We ran r2SCAN on CdSbO2Cl (P21/m) and found that its average Bader charge of Cd is 1.31 e, its average Bader charge of Sb is 1.94 e, its average Bader charge of O is -1.28 e and its average Bader charge of Cl is -0.69 e.
When YNiAl₅ (P4/mmm, no. 123) is calculated with r2SCAN, the reflectance at a wavelength of 450 nm is 55 %, the reflectance at a wavelength of 550 nm is 55 %, the reflectance at a wavelength of 633 nm is 54 % and the reflectance at a wavelength of 650 nm is 54 %.
When Ta₆VPd (I4/mmm, no. 139) is calculated with r2SCAN, the elastic stiffness constant C11 is 291 GPa, the elastic stiffness constant C12 is 128 GPa, the elastic stiffness constant C13 is 172 GPa, the elastic stiffness constant C33 is 268 GPa, the elastic stiffness constant C44 is 77.1 GPa and the elastic stiffness constant C66 is 65.6 GPa.
When Rb2CuCl2F2 (Immm) is calculated with r2SCAN, the energy separation to the next valence band of the same spin is 0.40 eV.
When Zr₂Ru₃Si₄ (C2/c, no. 15) is calculated with r2SCAN, the average Bader charge of Zr is 1.59 e, the average Bader charge of Ru is -1.06 e and the average Bader charge of Si is 0.00 e.
We ran r2SCAN on Sc₆SbO₁₂ (R3̄, no. 148) and found that its magnetic polarization J is 0.054 T and its spin polarization of the density of states at the Fermi level is -95 %.
When Ti₂RhPdAl₂ (P6̄m2, no. 187) is calculated with r2SCAN, the imaginary part of the interband dielectric function at 0.5 eV is 84, the imaginary part of the interband dielectric function at 0.75 eV is 71, the imaginary part of the interband dielectric function at 1 eV is 51, the imaginary part of the interband dielectric function at 1.25 eV is 34, the imaginary part of the interband dielectric function at 1.5 eV is 27 and the imaginary part of the interband dielectric function at 2 eV is 22.
We ran HSE06 on RbLuF₄ (Cmcm, no. 63) and found that its calculated min. direct gap is 8.14 eV, its calculated energy gap including spin-orbit interaction is 8.05 eV and its calculated Eg^dir (with SOC) is 8.05 eV.
Measurements on K2PdBr4 (P4/mmm) find an optical gap of 1.82 eV (single crystal, 8 K, optical absorption). We ran HSE06 on K₂PdBr₄ (P4/mmm, no. 123) and found that its calculated min. direct gap is 2.52 eV and its calculated energy gap including spin-orbit interaction is 2.41 eV.
We ran r2SCAN on BaMnFeAs₂ (I4̄m2, no. 119) and found that its number of electrons in occupied 4s states per As atom is 1.7, its centroid of the occupied As 4s PDOS (E_VBM = 0) is -11.02 eV, its number of electrons in occupied 4p states per As atom is 4.5 and its centroid of the occupied As 4p PDOS (E_VBM = 0) is -2.97 eV.
When CdBeTe₂ (Pmn2₁, no. 31) is calculated with r2SCAN+rVV10, the Pugh's ductility index (B/G) is 2.10, the longitudinal speed of sound is 3.79 km s⁻¹, the transverse speed of sound is 2.04 km s⁻¹, the average speed of sound is 2.28 km s⁻¹, the ΘD is 224 K and the glass limit of κ_lat is 0.48 W/(m K).
We ran r2SCAN on Cu3Ti2Ta2O12 (C2/m) and found that its elastic stiffness constant C46 is 0.0 GPa.
When CaSc₅Al₃ (P6₃/mcm, no. 193) is calculated with r2SCAN, the plasma frequency is 2.16 eV, the √⟨v_F²⟩ is 2.35 ×10⁵ m/s, the ρλ is 28.1 ×10⁻¹⁶ Ω m², the smallest principal plasma frequency is 1.71 eV, the plasma frequency along the direction where it is highest is 2.86 eV and the ρλ product along the best axis is 15.4 ×10⁻¹⁶ Ω m².
When β1-NiZn (P4/mmm, no. 123) is calculated with r2SCAN, the unscreened free-carrier plasma energy ħω_p is 6.32 eV, the minimum Drude plasma frequency over polarization directions is 5.39 eV, the lowest plasmon energy is 13.72 eV, the Q_LSP (−ε′/ε″) at 633 nm is 0.49, the solar absorptance of an opaque sample is 37 % and the T_lum (film thickness 10 nm) is 35 %.
When Y₂Ir₄Ga₃Ge (P4̄m2, no. 115) is calculated with r2SCAN, the ρ × λ (worst axis) is 27.7 ×10⁻¹⁶ Ω m².
We ran r2SCAN shifted to the HSE06 gap on Pb₂TiO(AsO₄)₂ (P2₁/c, no. 14) and found that its direct optical absorption onset E_onset at 1 μm⁻¹ is 4.06 eV, its calculated absorption onset energy minus bandgap is 0.15 eV, its direct optical absorption onset E_onset at 10 μm⁻¹ is 4.57 eV, its α at 589 nm (direct transitions only) is 0.00 per μm and its maximum theoretical PV efficiency for a 0.5-micrometer-thick absorber (direct absorption only) is 0.0 %.